At the r2SCAN0 level, NbAu2 in P6/mmm shows a cell volume per atom of 16.9 A^3/atom. Experiment gives it a volume of 16.69 Å³/atom (diffraction).
At the revPBE+D3 level, rock-salt TiN in Fm-3m shows a cell volume per atom of 9.2 A^3/atom. As measured, it has a volume of 9.49 Å³/atom (diffraction).
At the r2SCAN+D4 level, brannerite-type MgV2O6 in C2/m shows a cell volume per atom of 11.0 A^3/atom. As measured, MgV2O6 (C2/m) has a volume of 11.28 Å³/atom (diffraction).
According to r2SCAN, rhombohedral SbI3 in R-3 has a cell volume per atom of 44.4 A^3/atom. Measurements on it find a volume of 42.20 Å³/atom (diffraction).
According to r2SCAN+rVV10, γ-AlTi has a cell volume per atom of 16.0 A^3/atom.
According to PET-OMATPES (a learned potential that was trained on r2SCAN), at its own relaxed structure and not DFT's, C14 Mn2Ta has a cell volume per atom of 13.5 A^3/atom. Experiment gives it a volume of 13.26 Å³/atom (diffraction).
At the PBE0 level, Pb2V2O5(SeO3)2 in P-1 shows a cell volume per atom of 14.4 A^3/atom. When it is measured, the volume is 14.04 Å³/atom (293 K, diffraction).
At the r2SCAN+rVV10 level, D024 Pd3Ti shows a cell volume per atom of 14.6 A^3/atom. Measurements on Pd3Ti (Pm-3m) find a volume of 13.94 Å³/atom (diffraction).
According to PBE0, PtGd in Pnma has a cell volume per atom of 22.8 A^3/atom. As measured, it has a volume of 22.25 Å³/atom (diffraction).
According to AM05, AgTlTe2 in I-4m2 has a cell volume per atom of 28.3 A^3/atom. In experiments on AgTlTe2 (I-4m2), the volume is 29.23 Å³/atom (diffraction).
According to optB88-vdW, fcc Ir in Fm-3m has a cell volume per atom of 14.6 A^3/atom. In experiments on it, the volume is 14.15 Å³/atom (diffraction).
At the r2SCAN level, W2BiErO9 in Pnma shows a cell volume per atom of 13.6 A^3/atom. When W2BiErO9 (Pnma) is measured, the volume is 13.79 Å³/atom (293 K, diffraction).